Mn5(HPO4)2(PO4)2·4H2O (C2/c): calculated and measured properties

Volume: calculated: r2SCAN+U 9.72 Å³/atom | lab: 9.71 Å³/atom (298 K, diffraction)
Density: calculated: r2SCAN+U 3.19 g/cm³ | lab: 3.19 g/cm³ (hureaulite, monoclinic, specific gravity of mineral); 3.149 g/cm³ (hureaulite, single crystal, natural mineral, specific gravity)